How well do first-principles methods describe MgLiBi (F-43m)?

### Lattice constant a
| source | value | notes |
|---|---|---|
| PBE | 6.557 Å | calculated |
| PBEsol | 6.475 Å | calculated |
| experiment | 6.75 Å | 295 K, powder X-ray diffraction |
| experiment | 6.76 Å | antifluorite type |
| experiment | 6.73 Å | MgAgAs type |

### Band gap
| source | value | notes |
|---|---|---|
| PBE+D3(BJ) | 0.00 eV | calculated |
| LDA | 0.00 eV | calculated |
| PBE | 0.00 eV | calculated |
| PBEsol+SOC | 0.00 eV | calculated |
| r2SCAN+rVV10 | 0.00 eV | calculated |
| r²SCAN | 0.00 eV | calculated |
| BLYP | 0.00 eV | calculated |
| PBEsol | 0.00 eV | calculated |
| r2SCAN+D3(BJ) | 0.00 eV | calculated |
| experiment | 0.4 eV | antifluorite type |